Simulation summary

## K3NaF4 (Fmm2)
r2SCAN results
volume: 17 Å³/atom

## HgBr2 (mercury(II) bromide) (P42/nmc)
HSE06+D3 results
volume: 32 Å³/atom
lab value: HgBr2 (Cmc21): volume 32.73 Å³/atom (diffraction)

## CaHgCl4 (I41/a)
r²SCAN+rVV10 results
volume: 25 Å³/atom

## CsO2Sb (C2/c)
r2SCAN results
volume: 24 Å³/atom

## SrSeO3 (P21/m)
r²SCAN+rVV10 results
volume: 15 Å³/atom
lab value: volume 15.29 Å³/atom (295 K, diffraction)

## As2NbS2 (P-3m1)
r²SCAN+D3 results
volume: 21 Å³/atom

## LiCu5Al3 (P-62m)
r2SCAN results
volume: 13 Å³/atom

## Ag2WS4 (I-4)
r2SCAN results
volume: 24 Å³/atom

## PoSnTh2 (P63/mmc)
r2SCAN results
volume: 34 Å³/atom

## RaUV2N6 (P4/mmm)
r2SCAN results
volume: 14 Å³/atom

## BSi2Ti6 (P-62m)
r2SCAN results
volume: 15 Å³/atom
lab value: volume 14.86 Å³/atom (diffraction)

## VS2 (vanadium(IV) sulfide) (P-3m1)
PBEsol results
volume: 16 Å³/atom

## SmHfN2 (R-3m)
r2SCAN results
volume: 13 Å³/atom

## Ca3Sn4Te7 (R-3m)
r²SCAN+rVV10 results
volume: 32 Å³/atom

## SnI2 (tin diiodide) (C2/m)
r²SCAN+rVV10 results
volume: 38 Å³/atom

## Na4O12SnW3 (Cc)
r²SCAN+rVV10 results
volume: 15 Å³/atom

## Be2MgN2 (P-3m1)
r2SCAN results
volume: 8 Å³/atom
lab value: volume 7.70 Å³/atom (diffraction)

## AsISe (Pnma)
rev-vdW-DF2 results
volume: 29 Å³/atom
lab value: AsISe (P21/c): volume 30.09 Å³/atom (diffraction)

## cubic niobium stannide
r2SCAN results
volume: 19 Å³/atom
lab value: volume 18.42 Å³/atom (diffraction)

## BrF3Ti (Cmc21)
rev-vdW-DF2 results
volume: 19 Å³/atom

## Ba2CaI6 (Immm)
r²SCAN+rVV10 results
volume: 44 Å³/atom

## PtSi2 (Fm-3m)
r2SCAN results
volume: 16 Å³/atom

## Cs2PdH4 (P42/mnm)
r²SCAN+rVV10 results
volume: 24 Å³/atom

## Pb(OH)2 (Fdd2)
r²SCAN+rVV10 results
volume: 13 Å³/atom

## Br6Na2Zr (P-31m)
r²SCAN+rVV10 results
volume: 29 Å³/atom

## Ca2LiPt (Fm-3m)
r2SCAN results
volume: 23 Å³/atom

## scheelite-type BaMoO4 (I41/a)
r2SCAN results
volume: 17 Å³/atom
lab value: volume 16.67 Å³/atom (298 K, diffraction)

## BaCaGe (P4/nmm)
r²SCAN+rVV10 results
volume: 34 Å³/atom

## BeFeNiSi (F-43m)
r2SCAN results
volume: 10 Å³/atom

## TlAlO2 (I-42d)
HSE06 results
volume: 15 Å³/atom
lab value: TlAlO2 (R-3m): volume 14.90 Å³/atom (diffraction)

## LiGaH4 (lithium tetrahydridogallate) (P-43m)
r²SCAN+rVV10 results
volume: 11 Å³/atom

## Ta2Co (I4/mcm)
r²SCAN+rVV10 results
volume: 15 Å³/atom
lab value: volume 15.49 Å³/atom (diffraction)